Computed values

Pb2HgSe2Te [P-3m1]
functional: PET-MAD-S 1.6 (machine-learned potential)
E$_{form}$: -0.42 eV per atom

Mg$_2$Sc$_3$Ag [P4/mmm, no. 123]
functional: PBEsol
remark: without LO-TO splitting
top zone-centre optical mode: 263 1/cm

Au$_2$SnSb$_2$ [C2/m, no. 12]
functional: PBEsol
density of electronic states g(E) within roughly 0.4 eV on either side of the Fermi level: 0.476 states/eV per atom

YPt$_2$Ag$_3$ [Imm2, no. 44]
functional: r2SCAN
cell volume per atom: 18.5 Å³/atom

Rb$_3$AgI$_2$ [Immm, no. 71]
functional: HSE06
E$_{form}$: -1.08 eV per atom

Ni$_4$GeSi [P4/mmm, no. 123]
functional: MACE-MPA-0 (machine-learned potential)
remark: doubtful: it relaxed to a cell whose proportions differ from the given one's by over 8%
E$_{form}$: -0.29 eV per atom

Zr$_2$InAl [P4/mmm, no. 123]
functional: HSE06
E$_{form}$: -0.48 eV per atom

MgHfZnGa [Pmmm], +2.25% biaxial strain in the (010) plane
functional: mBEEF
calculated band gap: 0.00 eV

NaCl-type barium oxide, at 2 GPa
functional: r2SCAN
ε(0): 48.3
experiment: BaO (Fm-3m) at ambient pressure: static permittivity = 34 (298 K)

Sc$_2$SnSe [R$\bar{3}$m, no. 166], same cell size and shape as Sc$_2$GeSe
functional: PBEsol
remark: without LO-TO splitting
top zone-centre optical mode: 290 1/cm

NbRu [Pmmn, no. 59]
functional: PBEsol
cell volume per atom: 15.6 Å³/atom
experiment: NbRu (P4/mmm): volume = 15.88 Å³/atom (diffraction)

diindium pentatelluride (In$_2$Te$_5$) [I4/m, no. 87]
functional: LDA
electron effective mass: 0.30 m_0

Mg2Pb3S5 [R-3m], +2% uniaxial strain along [1-100]
functional: r2SCAN
strain averaged over the two transverse directions: -0.588 %

Sr$_6$Ca$_2$N$_4$Se [R3m, no. 160]
functional: PET-MAD-S 1.6 (machine-learned potential)
remark: without LO-TO splitting
top zone-centre optical mode: 435 1/cm

LiSbSe$_2$ [R$\bar{3}$m, no. 166]
functional: PBEsol
orientationally averaged effective hole mass (harmonic average): 0.658 m_0
G$_{Hill}$: 26.57 GPa
polycrystalline Young's modulus (Hill): 66.21 GPa
C11: 90.60 GPa
C12: 27.05 GPa

ScNi [Pm-3m]
functional: PBEsol
lattice constant a: 3.124 Å
theoretical density: 5.646 g cm⁻³
mean NN distance: 2.705 Å
experiment: a = 3.171 Å (CsCl type)